Calculated properties

Crystal & Space group & Case & measured & Theory & Calculated band gap [eV] \\
\hline
C40 Si2Ti & P6222 & biaxially strained by -2% in the (10-10) plane & unstrained Si2Ti (Fddd): band gap 0 eV (a metal, no gap) & MS-B86bl & 0.00 \\
orthorhombic InMoO4 & Cmmm & - & - & DFT (r2SCAN) & 0.69 \\
rhombohedral ordered Sn0.5Si1.5O3 & R3 & at the lattice parameters of SnGe3O6 & - & r2SCAN+rVV10 & 2.00 \\
monoclinic ordered In0.5Al0.5P0.75Sb0.25 & Cm & - & - & hybrid DFT (HSE06) & 1.05 \\
orthorhombic CsMgNaPb & Ama2 & - & - & mTASK & 0.81 \\
La2Ag3Al & Fmmm & - & - & hybrid DFT (HSE06) & 0.00 \\
tetragonal Pd9Re2Zr & P4/mmm & - & - & TASK & 0.00 \\
tetragonal Ag2Bi2O2SSe & P4mm & - & - & rev-vdW-DF2 & 0.44 \\